Computed values

compound & symmetry & functional & result & lab value \\
\hline
poitevinite (CuSO$_{4}$·H$_{2}$O) & - & r2SCAN+rVV10 & volume 9.6 Å³/atom & volume = 9.69 Å³/atom (100 K, diffraction) \\
orthorhombic YFe$_{2}$Ni$_{3}$ & Cmmm & r²SCAN & largest atomic moment 2.88 μB; magnetisation 0.90 T; size of the spin polarisation at Fermi level 60 %; lead of parallel spins over the best other order 33 meV per magnetic atom & - \\
orthorhombic Be$_{3}$Mn$_{2}$O$_{5}$ & Cmc2$_{1}$ & r2SCAN+U+rVV10 & magnetic moment 0.00 μB/atom & - \\
monoclinic CrRuCl$_{6}$ & C2 & r2SCAN+U+rVV10 & calculated least direct gap 0.62 eV & - \\